Simulation summary

We ran RPBE on Rb2Pd3Se4 [Fddd] and found that its theoretical band gap is 1.00 eV. When a sheet of cobalt dichloride (CoCl2) (-1.5% uniaxial strain along a shortest lattice vector) is calculated with HSE03, the maximum atom-resolved spin moment is 2.650 μ_B. We ran DFT (PBEsol) on zirconium(IV) silicate (ZrSiO4) [Pmc21] and found that its mean atomic volume is 17.1 Å3/atom. Experiment gives ZrSiO4 (I41/amd) a volume of 10.88 Å³/atom (diffraction). We ran HSE06@PBE on a sheet of Pt4SeS7 (+0.5% biaxial strain in its plane) (remark: doubtful) and found that its ionization potential (IP) is 6.90 eV. We ran DFT (PBE) on KLaSn2O6 [P4/mmm] (at 2.5 GPa) and found that its volumetric change is -1.676 %. When BiSe [Fm-3m] is calculated with LAK, the mean atomic volume is 30.8 Å3/atom. Experimentally, BiSe (Fm-3m) has a volume of 26.87 Å³/atom (diffraction). We ran DFT (PBE) on HfTa2Nb2C5 [R3m] and found that its formation enthalpy is -0.72 eV/atom. We ran PBE+D3(BJ) on PdS2 [Pbca] and found that its mean atomic volume is 18.2 Å3/atom. When it is measured, the volume is 18.99 Å³/atom (diffraction). We ran r2SCAN meta-GGA on Ba2SrPb3O9 [Cmmm] (remark: doubtful) and found that its electronic DOS in a window of about ±0.4 eV centered on the Fermi energy is 0.068 states/eV per atom. We ran DFT (PBEsol) on a sheet of WTiS3Se (remark: doubtful) and found that its vacuum work function is 5.99 eV. We ran r2SCAN+rVV10 on InBN2 [P-6m2] (remark: doubtful: two programs disagree under rev-vdW-DF2) and found that its lattice parameter c is 6.202 Å. We ran DFT (PBEsol) on HfWNb2O8 [Pmmm] and found that its mean atomic volume is 11.7 Å3/atom. When Ta2NbMoP4 [Pm] is calculated with DFT (PBE), the mean atomic volume is 15.9 Å3/atom. When MnCoB2 [Pmn21] is calculated with PET-OMat-S (machine-learned potential), the wavenumber of the lowest-lying optical phonon at the Brillouin zone centre (negative if imaginary) is 200.6 cm^-1. When CoAgGaSb [Pmn21] is calculated with DFT (PBEsol), the theoretical band gap is 0.00 eV. When GaAl2B2As5 [Imm2] (-2% uniaxial strain along [100]) is calculated with r2SCAN meta-GGA, the lattice parameter along the a axis is 3.650 Å, the unit-cell parameter b is 3.736 Å, the lattice parameter c is 27.41 Å, the calculated density is 4.620 g/cm³, the ⟨dNN⟩ is 2.274 Å and the minimum first-shell distance around As is 2.155 Å. When NiCu [Pm-3m] is calculated with EAM (force field), the total energy with respect to the P4/nmm structure is 55.57 meV/atom. When Ni2PCl [P4mm] is calculated with rev-vdW-DF2, the formation enthalpy is -0.18 eV/atom. We ran DFT-LDA on TiSi3O8 [C2/m] (+2.25% biaxial strain in the (010) plane) and found that its theoretical band gap is 1.70 eV. When CaIn2Te4 [I-4] is calculated with DFT (PBEsol), the electron band mass is 0.27 m_0. When Pb6CdZnSe8 [P2/m] (-3% biaxial strain in the (001) plane) is calculated with DFT (PBE), the maximum distance from Zn to its first-shell neighbors is 2.578 Å and the out-of-plane strain ε⊥ for the (001) orientation is 2.613 %. When BaSrO2 [R-3m] (-4.5% biaxial strain in the (0001) plane) is calculated with r2SCAN meta-GGA, the hole effective mass mh* harmonically averaged over directions is 1.171 m_0, the elastic strain energy is 39.54 meV/atom and the mean biaxial stress (tension positive) is -7.741 GPa. We ran PET-OMAD-S (machine-learned potential) on ZrMo3N4 [P-3m1] and found that its C44 is 262.8 GPa. We ran DFT (PBE) on Co4HfZrSi4 [C2/m] (+1% uniaxial strain along [100]) and found that its theoretical band gap is 0.00 eV. When SnGe3 [P3m1] (+2.4% uniaxial strain along [0001]) is calculated with PET-OMAD-S (machine-learned potential), the elastic strain energy is 4.397 meV/atom and the uniaxial stress (+ tensile, − compressive) is 2.254 GPa. When HfSnSi2O8 [Pm] (+3% biaxial strain in the (001) plane) is calculated with DFT (PBEsol), the maximum distance from Si to its first-shell neighbors is 1.960 Å and the out-of-plane strain ε⊥ for the (001) orientation is -3.192 %. We ran DFT (PBE) on WFeCo2P2 [Pmc21] (-1.5% biaxial strain in the (001) plane) and found that its maximum distance from Co to its first-shell neighbors is 2.248 Å and its out-of-plane strain ε⊥ for the (001) orientation is 1.615 %. When Sr2HfTiO6 [I4/m] (-1% uniaxial strain along [110]) is calculated with DFT (PBE) (remark: doubtful), the hole effective mass mh* harmonically averaged over directions is 1.929 m_0. We ran WC on LiHgSnSb2 [P-4m2] and found that its mean atomic volume is 29.9 Å3/atom. When Th2Pd [I4/mcm] is calculated with DFT (PBEsol), the wavenumber of the lowest-lying optical phonon at the Brillouin zone centre (negative if imaginary) is 62.82 cm^-1. We ran PBE+D3 on In2Ga2PSbAs2 [C2] (at 4 GPa) and found that its mean atomic volume is 25.2 Å3/atom. We ran DFT-LDA on Pt2Ni2Ga3Al3 [Pm] (+1.5% biaxial strain in the (001) plane) and found that its electronic DOS in a window of about ±0.2 eV centered on the Fermi energy is 0.231 states/eV per atom.